DFT results

CaCdI4 (#10), atomically thin sheet, 1 layer thick / PBE+D3(BJ) / formation energy -1.3 eV per atom
MgZnGe2O6 (#146) / SevenNet-0 (machine-learned potential) / shear modulus (Hill average) 65.90 GPa / Young's modulus (Hill average) 174.3 GPa / elastic constant C11 316.7 GPa / elastic constant C12 140.4 GPa / elastic constant C13 85.06 GPa / elastic constant C33 246.6 GPa
TaSi (0001) surface (#194), 4.9-Å-thick slab / r²SCAN / work function 4.9 eV
zinc-blende YN, neutral N vacancy, 32-atom supercell / GGA-PBE / mean outward shift of the defect site's first shell of neighbours 0.088 Å / largest shift of a host atom 0.088 Å
ordered SnS1.5Se0.5 (#8) / PBE+D3(BJ) / volume 23 Å³ per atom
YbTe (Fm-3m), (001) surface, 12.5 Å film / r²SCAN / surface energy 0.4 J/m²
CdHg3S2Te2 (Cmm2) / GGA-PBE / highest zone-centre vibration of the computed cell 228.1 cm⁻¹
SnO (#31), atomically thin sheet, 4 monolayers / HSEsol / computed band gap 2.4 eV [observed: SnO (P4/nmm): optical gap = 4.2 eV (nanostructure, 1 layer, electron energy-loss onset)]
Ru3RhCo2Al6 (100) surface (#10), 18.6-Å-thick slab / GGA-PBE / computed band gap 0.0 eV
MnGa2O4 (#227), neutral Mn vacancy, 28-atom supercell / GGA-PBE (remark: doubtful: the moment doesn't fit the electron count, so bands are partly filled on this k-mesh) / net spin moment of the cell 5.995 μB / largest spin moment on one atom 4.231 μB
ordered Sn0.5Ge0.5O2 (#7), Al replacing Ge, substituted fraction x = 1/4 / HSE06@PBE / computed widest gap near the Fermi level 2.650 eV / computed gap between filled and empty levels 1.576 eV / net spin moment of the cell 1 μB / largest spin moment on one atom 0.262 μB
PrHg2 (11-20) surface (#191), 5.1-Å-thick slab / r²SCAN (remark: not the ground state; doubtful: it includes the strain energy of another functional's geometry) / surface energy 0.8 J/m²
LiSbSn2O6 (#146) / MACE-MPA-0 (machine-learned potential) / bulk modulus 86 GPa
Bi4Se4I3Br (#6) / PET-OMAD-S (machine-learned potential) / bulk modulus 15 GPa
PtSn4 (110) surface (#68), 8.5-Å-thick slab / PW91 (remark: doubtful: it includes the strain energy of another functional's geometry) / surface energy 0.5 J/m²
ZrNb2CN2 (#71) / r²SCAN / volume 11 Å³ per atom
LaLuN2 (P4/mmm) / PET-OMat-S+D3(BJ) (machine-learned potential) / volume 16 Å³ per atom
SiO2, slab cut parallel to the (110) plane, thickness of about 12 Å, with substitution of the outermost O by Se / PBE0@PBE / computed smallest direct gap 4.593 eV
Hf2SSe2Te (#156), neutral Se vacancy (site 1 of 2), 24-atom cell, chemical potentials of the pure elements / r2SCAN+D3(BJ) / formation energy 4.4 eV
bcc Ta / r²SCAN / density of states within about 0.2 eV of the Fermi level 1.222 states/eV per atom / mean Fermi velocity 6.372 10⁵ m/s
Hf2TiN3 (001) surface (#139), 20.2-Å-thick slab / PET-OMAD-S (machine-learned potential) / surface energy 1.2 J/m²
FeNi2 (#139) / GGA-PBEsol / bulk modulus 210 GPa
BiSbSe3, atomically thin sheet / PW91 / electron affinity 4.8 eV
GaAl5 (100) surface (#12), 18.1-Å-thick slab / GGA-PBE (remark: doubtful: it includes the strain energy of another functional's geometry) / surface energy 0.9 J/m²